DFT results

With r²SCANh, we obtain for cubic SnNbNi2 [Fm-3m, No. 225] a formation energy of -0.24 eV/atom.
With G0W0 and the Bethe-Salpeter equation, for the lowest exciton, which may be dark or indirect, we obtain for orthorhombic CdCs2Ge3Se8 [P2_12_12_1, No. 19] (geometry: r2SCAN-rVV10) a calculated optical gap of 2.61 eV. Measurements on CdCs2Ge3Se8 (P212121) find a band gap of 2.49 eV (orthorhombic).
Calculations on Heusler AlHfNi2 with PBEsol yield a net magnetic moment of 0.00 μB/atom.
With B3LYP, we obtain for monoclinic disodium trititanate [P2_1/m, No. 11] (remark: the highest polar mode's) a TO phonon at Γ of 914 cm⁻¹.
With r²SCAN+D3, we obtain for chalcostibite copper antimony disulphide [Pnma, No. 62] a highest phonon at Γ with LO-TO splitting of 351 cm⁻¹.
With BEEF-vdW, we obtain for Heusler AlZrPd2 [Fm-3m, No. 225] a lattice constant a of 6.488 Å. In the lab, it shows a = 6.394 Å (polycrystal, powder X-ray diffraction).
With LDA, we obtain for c-trizirconium tetranitride a formation energy of -1.91 eV/atom.
With LDA, we obtain for kosmochlor (CrNaSi2O6) (remark: in its own antiferromagnetic order) a net magnetic moment of 0.00 μB/atom.